Simulation summary

At the r²SCAN level, Si5As2 (C2/m) (temperature: 300) shows a κ$_{ph}$ ∥ c (300 K, BTE, r2SCAN) of 21.43 W/mK. At the r²SCAN level, TaO(AsO$_{4}$) (C2) shows a formation energy of -2.20 eV per atom. According to r²SCAN, RbMoO$_{3}$ (Pm$\bar{3}$m) (remark: the magnetic order is undecided) has a highest magnetic moment on any atom of 0.07 μ_B, a J$_{s}$ of 0.02 T, a magnitude of the spin polarization at the Fermi level of 4 % and a magnetic energy difference ΔE = E$_{other}$ − E$_{FM}$ (lowest-energy other order) of 2 meV per magnetic atom. At the Meep, on r²SCAN with the gap of HSE06 level, Ni$_{2}$MnS$_{3}$ (P$\bar{3}$m1) shows a wire-grid polarizer extinction ratio at 193 nm of 35.4 dB and a wire-grid polarizer transmittance at 193 nm of 27 %. According to HSE06, Ag2Nb3S5F (P63cm) (carriers: both) has a minimum same-k energy spacing between the topmost valence band and the next near the valence band maximum in HSE06 of 0.00 eV, an electron–hole directional contrast (HSE06) of 24.1 and a HSE06 mean effective mass m* of the heavier charge carrier of 0.64 m_e. At the r²SCAN level, Fe$_{3}$Co$_{2}$NiSi$_{2}$ (P$\bar{4}$m2) shows a formation energy of -0.35 eV per atom. At the r²SCAN level, the (001) surface of Ta4N5 (I4/m) shows a specific surface energy of 1.53 J m-2. At the r²SCAN level, Fe$_{2}$Ir (Cmcm) shows a mass per unit volume of 12.90 g/cm^3, an energy above the lowest-energy combination of other phases of 20 meV atom⁻¹, an atomization energy per atom of 5.64 eV per atom and an electronic DOS g(E$_{F}$) of 0.41 per eV per atom. According to r²SCAN, the (210) surface of LiCuSi (Pnma) has a specific surface energy of 0.72 J m-2. At the r²SCAN level, Li$_{4}$Al$_{3}$NbO$_{8}$ (P6$_{3}$/mmc) shows a mass per unit volume of 4.05 g/cm^3, an energy above the lowest-energy combination of other phases of 20 meV atom⁻¹ and an atomization energy per atom of 5.75 eV per atom. At the GGA-PBEsol level, Ru4Os5Ga3Al3Si9 (P-1) shows an atomic volume of 14.0 A^3/atom. At the r²SCAN level, Nd$_{2}$Zn$_{6}$PbGe$_{2}$ (Amm2) shows an atomic volume of 19.7 A^3/atom. At the r²SCAN level, Ta$_{2}$WRe (Cmmm) shows a net magnetic moment μ of 0.00 Bohr magnetons per atom. At the r²SCANh level, BaZrSb$_{2}$O$_{6}$ (P$\bar{3}$m1) shows a formation energy of -2.33 eV per atom. At the r²SCAN+rVV10 level, ScBeB (P6$_{3}$/mmc) shows a net magnetic moment μ of 0.00 Bohr magnetons per atom. At the r²SCAN level, CsMo$_{3}$Te$_{3}$ (P6$_{3}$/m) shows a formation energy of -0.62 eV per atom. When VO (Fm-3m) is measured, the volume is 8.74 Å³/atom (diffraction). According to r²SCAN+U, VO (Cmcm) has an atomic volume of 10.0 A^3/atom. At the r²SCAN+rVV10, from the Fermi surface level, TiTeS (P3m1) shows a mean intraband plasma frequency of 1.69 eV. According to r²SCAN, sulvanite-type Cu3VTe4 (P-43m) has a bulk modulus B of 34 GPa. In experiments on V2O5 (Pmmn), the thermal conductivity is 4.4 W/(m K) (298 K). At the Boltzmann equation in PET-MAD, on a structure that the potential relaxed and DFT didn't level, V2O5 (C2/m) (temperature: 300) shows a mean lattice thermal conductivity κ$_{L}$ at room temperature (BTE, machine learning potential) of 4.66 W/mK, a κ$_{L}$ along the highest-κ$_{L}$ direction (BTE, MLIP, 300 K) of 7.51 W/mK, a min. principal κ$_{L}$ (300 K, BTE, MLIP) of 1.92 W/mK, a κ$_{L}$ anisotropy (max/min) at room temperature from the phonon BTE with an ML potential of 3.91, a MLIP-BTE average κ$_{lat}$ at room temperature with no isotope scattering of 4.66 W/mK and a mode-averaged relative phonon linewidth ⟨Γ/ω⟩ (MLFF + BTE, 300 K) of 3.80 %. According to r²SCAN, La$_{2}$LuYTi$_{4}$O$_{10}$S$_{4}$ (Amm2) has a G-modulus of 63 GPa and a Young's modulus E of 163 GPa. According to r²SCAN+U, with HSE06's ε∞, Al$_{2}$CrV$_{3}$O$_{12}$ (C2/m) has a static k value of 22.3. At the r²SCAN+rVV10 level, SiAs$_{4}$S$_{4}$ (I$\bar{4}$) shows a formation energy of -0.25 eV per atom. According to r²SCAN, HfSnO$_{4}$ (Cmmm) (temperature: 300) has a phonon thermal conductivity κ$_{ph}$ in the direction where it is highest, from the Boltzmann equation with r2SCAN at room temperature of 46.78 W/mK, a lattice contribution to the thermal conductivity at room temperature (directional average, single isotope per element, r2SCAN + BTE) of 33.47 W/mK, a fractional four-phonon contribution to the inverse lifetime of heat-carrying phonons at room temperature from Boltzmann transport theory at the r2SCAN level of 3.5 %, a mean free path above which phonons carry half of the heat at room temperature (Boltzmann transport, r²SCAN) of 76.3 nm, an aa component of the lattice thermal conductivity tensor at room temperature (BTE with r2SCAN force constants) of 26.96 W/mK and a b-axis lattice thermal conductivity at room temperature from the Boltzmann transport equation with r2SCAN of 24.83 W/mK.